Simulation summary

Within r2SCAN, rhombohedral VWMnCo9 intermetallic (No. 160) is found to have a mass density of 9.97 g/cm^3, a formation energy with respect to competing phases of 152 meV per atom, an atomisation energy per atom of 4.79 eV/atom and an electronic DOS g(EF) of 0.75 per eV per atom.
Within r2SCAN+rVV10, orthorhombic lead mercury selenide (PbHgSe) (No. 67) is found to have a volume of 28.1 Å^3/atom.
orthorhombic indium aluminum nitride (InAl2N3) (No. 36) was studied in G₀W₀@r2SCAN, where its mh* (G0W0, lightest direction) equals 0.89 m_0 and its hole mass mh at the G_0W_0 level (max. over directions) equals 3.23 m_0.
A (001) slab of tetragonal titanium gallium nitride (Ti6Ga2N) (No. 123) was studied in r2SCAN, where its specific surface energy equals 1.87 J m⁻².
tetragonal In2TeS2 (No. 109) was studied in a fit to the RPA's screening (on r2SCAN's bands), where its range-separation parameter μ equals 1.16 Å⁻¹.
a (20-21)-oriented hexagonal Ti3GeC2 surface (No. 194) was studied in r2SCAN, where its specific surface energy equals 2.15 J m⁻².
Within r2SCAN, tetragonal Al2GeSe (No. 122) is found to have a frequency of the most intense Raman mode above 50 cm⁻¹ of 310 1/cm, a Raman scattering efficiency of the strongest peak above 50 cm⁻¹ of 4538.8 10⁻⁹ per cm and steradian, a differential Raman cross-section per unit volume summed over all non-LO lines above 50 cm⁻¹ of 6688.1 10⁻⁹ per cm and steradian, an integrated intensity of the strongest Raman mode normalized to the total spectral area of 68 % and a highest Γ-point phonon frequency without LO–TO splitting of 395 1/cm.
monoclinic NiP2O6 (No. 15) was studied in r2SCAN+U, where its net spin moment equals 0.00 μ_B/atom.
Within r2SCAN, orthorhombic ScMg3Pt4 intermetallic (No. 51) is found to have a mass density of 11.60 g/cm^3, a formation energy with respect to competing phases of 7 meV per atom, an atomisation energy per atom of 5.00 eV/atom and an electronic DOS g(EF) of 0.31 per eV per atom.
hexagonal calcium zinc germanide (Ca2ZnGe3) (No. 191) was studied in r2SCAN, where its E_form equals -0.52 eV/atom.
orthorhombic Ca2BiO6As (No. 36) was studied in HSE06, on the structure from r2SCAN, where its ion-clamped dielectric constant from the HSE06 hybrid functional equals 3.39.
Within r2SCAN+rVV10, AgSnTe2 (P4/mmm) is found to have a G-modulus of 23 GPa and an elastic modulus of 61 GPa.
Within Boltzmann equation in r2SCAN+U, with Bi's mass set to 138.9, Bi2MgMnO6 (R3) (temperature: 300, grain: 50, mass of: Bi, mass: 138.9) (remark: without scattering by spins) is found to have a b-axis lattice thermal conductivity κl at room temperature from Boltzmann transport theory in r2SCAN+U, with one element assigned a different mass of 3.93 W/(m K), a κph ∥ c (300 K, phonon BTE, r2SCAN+U, mass of one atomic species changed) of 4.06 W/(m K) and a κl,avg (grain size 50 nm, T = 300 K, BTE/r2SCAN+U, mass of one species changed) of 2.16 W/(m K).
zinc blende GaP (No. 216) was studied in r2SCAN+rVV10, where its κL along a at room temperature (BTE, r2SCAN) equals 106.58 W/(m K), its κph(300 K) parallel to b from the Peierls–Boltzmann equation at the r²SCAN level equals 106.58 W/(m K), its κL along c at room temperature (r2SCAN-BTE) equals 106.58 W/(m K), its mean free path above which phonons carry half of the heat at room temperature (Boltzmann transport, r²SCAN) equals 721.3 nm, its isotropic average of the lattice thermal conductivity tensor at room temperature without isotopic disorder (phonon Boltzmann equation, r2SCAN meta-GGA) equals 118.97 W/(m K) and its r2SCAN BTE 4ph share of heat-carrying phonon scattering at room temperature equals 15.9 %. When it is measured, the thermal conductivity is 75.2 W/(m K) (cubic, 298 K) and the thermal conductivity is 77 W/(m K) (300 K, handbook value).
stannite SnCdCu2S4 was studied in TASK, where its theoretical energy difference ΔEg between the smallest direct and fundamental band gaps in TASK equals 0.00 eV.
Within r2SCAN+rVV10, a (123)-oriented tetragonal Hg2GeSiSb4 surface (No. 82) is found to have a specific surface energy of 0.53 J m⁻².